DFT results

[DFT-HSE06] KLiBeTe2 [P3m1]: bulk modulus B = 28 GPa
[DFT-PBEsol] HfZr2TiN2 [Amm2]: bulk modulus B = 197 GPa
[DFT-PBEsol] Mg2BN2I [C2/c]: bulk modulus B = 69 GPa
[MACE-MPA-0+D3(BJ) (machine-learned potential)] RbLiMgSe2 [I-4m2, no. 119]: bulk modulus B = 26 GPa
[DFT-r2SCAN] BeInAlTe3Se [P1, no. 1]: bulk modulus B = 38 GPa
[DFT-PBEsol] Cs2AgBiBr6 [Fm-3m], at 2 GPa: bulk modulus B = 37 GPa; vs lab value: Cs2AgBiBr6 (Fm-3m) at ambient pressure: bulk modulus = 27.3 GPa
[rVV10] Ag2HfCl6 [P-31m, no. 162]: bulk modulus B = 20 GPa
[PET-OMat-S (machine-learned potential)] Ba4SiGeS4Se4 [Pm, no. 6]: bulk modulus B = 27 GPa
[DFT-PBEsol] TaCu3Zn2 [P4/mmm, no. 123]: bulk modulus B = 155 GPa
[DFT-PBEsol] cadmium indium sulfide [I-4, no. 82]: bulk modulus B = 30 GPa; vs lab value: CdIn2S4 (Fd-3m): bulk modulus = 78 GPa (powder, high-pressure X-ray diffraction)
[DFT-PBEsol] Zn7Al [Fm-3m, no. 225]: bulk modulus B = 87 GPa
[DFT-PBEsol] LaRhSi [P4/nmm, no. 129]: bulk modulus B = 64 GPa
[vdW-DF] LiYAuAl [F-43m]: bulk modulus B = 79 GPa
[PET-OMat-S (machine-learned potential)] In3Ga2AlP6 [P-4m2, no. 115]: bulk modulus B = 68 GPa
[DFT-PBEsol] V3Mo [Fm-3m, no. 225]: bulk modulus B = 217 GPa
[EAM (force field)] Ta5Mo3 [P4/mmm]: bulk modulus B = 210 GPa
[DFT-PBEsol] Rb2GeF4Br2 [I4/mmm, no. 139]: bulk modulus B = 15 GPa
[PET-MAD-S 1.6 (machine-learned potential)] LuMoN3 [Ama2, no. 40]: bulk modulus B = 133 GPa
[DFT-HSE06] SrPtZn2Ga [Imm2, no. 44]: bulk modulus B = 63 GPa
[DFT-PBEsol] Hg3Al3S3IBr2 [P31m, no. 157]: bulk modulus B = 16 GPa
[DFT-PBEsol] LuSc5N6 [P-3m1, no. 164]: bulk modulus B = 207 GPa
[DFT-HSE06] Mo6AlGe [Pm-3, no. 200]: bulk modulus B = 256 GPa
[DFT-PBEsol] ScRhZn4 [F-43m, no. 216]: bulk modulus B = 136 GPa
[PET-OMat-S (machine-learned potential)] Hg3Se2Te [Pmm2, no. 25]: bulk modulus B = 38 GPa